Simulation summary

MgCuO2 [P-6m2, #187]
functional: WC
remark: doubtful
magnetic moment: 0.00 μB per atom

orthorhombic InB<sub>2</sub>N<sub>3</sub> [Amm2]
functional: r²SCAN+rVV10
remark: doubtful: it includes the strain energy of another functional's geometry
formation energy: -0.41 eV per atom

monoclinic Te<sub>2</sub>GeO<sub>6</sub> [P2<sub>1</sub>/c], +1% axial strain in the [001] direction
functional: GLLB-SC
theoretical band gap: 6.02 eV

trigonal ReTe<sub>2</sub> [P-3m1]
functional: HSE06 hybrid DFT
magnetic moment: 0.74 μB per atom

hexagonal GaTe
functional: r²SCAN+rVV10
theoretical band gap: 0.22 eV
experiment: GaTe (P63/mmc): smallest direct gap 1.45 eV (film, optical transmission)

rock-salt ZrN [Fm-3m], +3% biaxial strain in the (001) plane
functional: GGA-PBE
remark: without LO-TO splitting
highest zone-center phonon: 495 cm⁻¹

trigonal MnZnSe<sub>2</sub> [P3m1], biaxial ε<sub>∥</sub> = -1.6%, (11-20) plane
functional: AM05
largest spin moment on one atom: 4.634 μB
energy relative to the unstrained cell: 3.067 meV/atom
mean in-plane stress, positive in tension: -1.220 GPa

trigonal NaInCl<sub>4</sub> [P3m1]
functional: DFT-LDA
formation energy: -1.26 eV per atom

cubic Cs<sub>2</sub>HgSe [Fm-3m]
functional: vdW-DF-C09
theoretical smallest direct gap: 2.042 eV

monoclinic In<sub>8</sub>Te<sub>3</sub>Se<sub>3</sub>S<sub>2</sub> [Pm]
functional: PBE0@PBE
theoretical smallest direct gap: 1.566 eV

wurtzite CdSe [P6<sub>3</sub>mc]
functional: GGA-PBE
lowest optical phonon at the zone centre (negative if imaginary): 34.60 cm⁻¹

eitelite Na<sub>2</sub>MgC<sub>2</sub>O<sub>6</sub>, under 2.5 GPa pressure
functional: r2SCAN meta-GGA
static dielectric constant: 6.2

orthorhombic Cu<sub>6</sub>SnGa [Pmm2]
functional: PET-MAD-S 1.6 (machine-learned potential)
lowest optical phonon at the zone centre (negative if imaginary): 99.45 cm⁻¹

B2 MgAg [Pm-3m]
functional: optB88-vdW
volume: 18.2 Å³ per atom
experiment: volume 17.64 Å³/atom (diffraction)

trigonal Ge<sub>2</sub>VSbTe<sub>5</sub> [P3m1], biaxial ε<sub>∥</sub> = -2.25%, (0001) plane
functional: DFT-LDA
magnetic moment: 0.23 μB per atom

monoclinic GeSi<sub>3</sub>O<sub>8</sub> [C2], biaxial ε<sub>∥</sub> = +3%, (001) plane
functional: HSE06@PBE
theoretical band gap: 6.30 eV

monoclinic Zr<sub>2</sub>TiN<sub>3</sub> [C2/m]
functional: BLYP
remark: doubtful: it includes the strain energy of another functional's geometry
energy relative to the C2/m order with 44% unlike pairs: -3.185 meV/atom

MoTe<sub>2</sub>, nanosheet
functional: GGA-PBEsol
ionization energy: 4.97 eV

tetragonal CoCu<sub>2</sub> [I4/mmm]
functional: GGA-PBE
magnetic moment: 0.54 μB per atom

cubic TaO<sub>2</sub> [Fm-3m], under 6 GPa pressure
functional: WC
density of states within about 0.2 eV of the Fermi level: 1.333 states/eV per atom
mean Fermi velocity: 1.949 10⁵ m/s

Sc2GaN3 [P-3m1]
functional: PBE0
theoretical smallest direct gap: 3.935 eV

rhombohedral InBN<sub>2</sub> [R3m]
functional: HSE06@PBE
theoretical band gap: 1.80 eV

MoTi [Pm-3m]
functional: BLYP
density of states within about 0.2 eV of the Fermi level: 1.847 states/eV per atom
mean Fermi velocity: 3.968 10⁵ m/s
elastic constant C11: 195.1 GPa
elastic constant C12: 142.1 GPa
elastic constant C44: -10.83 GPa

monoclinic Co<sub>2</sub>Au<sub>2</sub>In<sub>3</sub>Al<sub>3</sub> [Pm], biaxial ε<sub>∥</sub> = -2.4%, (001) plane
functional: GGA-PBE
energy relative to the unstrained cell: 9.813 meV/atom
mean in-plane stress, positive in tension: -3.479 GPa